Computed values

In experiments on undoped ZnSiAs2 (chalcopyrite, I-42d), the band gap is 1.7 eV (300 K, direct). Se_Zn in chalcopyrite zinc silicon diarsenide (site fraction 1/10) was studied in RS-DDH, where its calculated widest gap near the Fermi level equals 1.437 eV and its calculated gap between filled and empty levels equals 1.437 eV.

In the lab, P (Cmce) shows a band gap of 0.3 eV (A17). black elemental phosphorus was studied in HSE06+D3(BJ), where its calculated widest gap near the Fermi level equals 0.414 eV and its calculated gap between filled and empty levels equals 0.414 eV.

In experiments on undoped CdGeAs2 (I-42d), the band gap is 0.53 eV. N_As in chalcopyrite cadmium germanium diarsenide (site fraction 1/16) was studied in HSE06, where its calculated widest gap near the Fermi level equals 0.376 eV and its calculated gap between filled and empty levels equals 0.376 eV.

V_Sn⁰ in orthorhombic ZrSnS3Se (space group #44) (supercell of 24 atoms) was studied in HSE06, where its calculated widest gap near the Fermi level equals 0.765 eV and its calculated gap between filled and empty levels equals 0.765 eV.

Within r2SCAN+SOC, SnSi7C8 (space group Pmm2) is found to have a calculated widest gap near the Fermi level of 1.282 eV and a calculated gap between filled and empty levels of 1.282 eV.

Within HSE06, As substituting for Se in BaAg2SiS3Se (space group Cm) (1 in 4) is found to have a calculated widest gap near the Fermi level of 1.518 eV and a calculated gap between filled and empty levels of 0.000 eV.

In the lab, undoped YCuO2 (phase not stated) shows an optical gap of 3.5 eV. Within DD-r2SCANH, Ga_Cu in delafossite YCuO2 (space group #166) (site fraction 1/13) is found to have a calculated widest gap near the Fermi level of 2.785 eV and a calculated gap between filled and empty levels of 2.785 eV.

Within HSE06, Ga_Si (site 6 of 8) in orthorhombic GeSi11 (space group #42) (site fraction 1/33) is found to have a calculated widest gap near the Fermi level of 0.656 eV and a calculated gap between filled and empty levels of 0.000 eV.